Calculated properties

formula, symmetry, system, functional, remark, highest zone-center phonon frequency [cm⁻¹], lab value
TaW2N3, P4/mmm, -, MACE-MPA-0 (machine-learned potential), without LO-TO splitting, 402, -
Si2CGe, Fmm2, -, LDA, without LO-TO splitting, 704, -
FrRb2I2Br, Cm, -, r2SCAN, without LO-TO splitting, 95, -
Mo2TiNb, F-43m, -, PET-OMAD-S (machine-learned potential), without LO-TO splitting, 278, -
GaIn3P3As, Cm, "biaxial ε∥ = -2.4%, (001) plane", PBEsol, without LO-TO splitting, 365, -
VGeSb, I4mm, -, HSE06, without LO-TO splitting, 253, -
MgHg3SeTe3, R3m, -0.8% biaxial strain in the (0001) plane, r2SCAN, without LO-TO splitting, 259, -
KNbO3 (potassium niobium oxide), R-3, -, r2SCAN, without LO-TO splitting, 788, "KNbO3 (orthorhombic perovskite, Amm2): highest zone-centre phonon = 600 cm⁻¹ (ceramic, 300 K, Raman)"
PtCu3, Pm-3m, -, PET-OMAD-S (machine-learned potential), without LO-TO splitting, 234, -
FeAgSb, P4/nmm, -, PET-OMat-S (machine-learned potential), without LO-TO splitting, 218, -
AlZn3, Cmmm, -, HSE06, doubtful: it relaxed to a cell whose proportions differ from the given one's by over 8%; without LO-TO splitting, 242, -
Ga3NPSb, P3m1, shear strain of +0.75% between the [0001] and [11-20] directions, PBEsol, without LO-TO splitting, 558, -